Computed values

AlB2-type titanium diboride was studied in MACE-MPA-0 (machine-learned potential) (remark: without LO-TO splitting), where its ω_max(Γ) equals 860 cm^-1.
Se₄TiZr (#10) (+1% biaxial strain in (100), no Poisson relaxation) was studied in DFT (LDA), where its E(ε) − E(0) equals 1.986 meV per atom and its half-trace of the in-plane stress tensor (compression negative) equals 1.432 GPa.
Within rVV10, SnSiTe (P4/nmm) (+0.8% biaxial strain in the (001) plane) is found to have a mean atomic volume of 26.8 A^3/atom.
O₉Pb₃Ti₂Zr (#25) (biaxially strained by -1% in the (001) plane) was studied in SevenNet-l3i5 (machine-learned potential) (remark: doubtful: it relaxed to a cell whose proportions differ from the given one's by over 8%), where its E(ε) − E(0) equals 0.894 meV per atom and its half-trace of the in-plane stress tensor (compression negative) equals -1.024 GPa.
Ta6NbC7 (Immm) (+2% biaxial strain in the (010) plane) was studied in DFT (r2SCAN), where its longest Ta bond length in the first coordination shell equals 2.286 Å and its (010) out-of-plane strain equals -0.612 %.
Within DFT-PBE, AgLiNbO₆Ta (#146) (+2% strain applied along the [11̄00] axis) (remark: doubtful) is found to have a harmonic mean of the directional hole effective masses of 1.812 m_e.
antifluorite beryllium carbide was studied in SevenNet-l3i5 (machine-learned potential), where its mean atomic volume equals 6.8 A^3/atom. In the lab, it shows a volume of 6.77 Å³/atom (diffraction).
Within DFT-PBEsol, TlBiSeTe (R3m) (-2% biaxial strain in the (0001) plane) is found to have a mean atomic volume of 30.7 A^3/atom.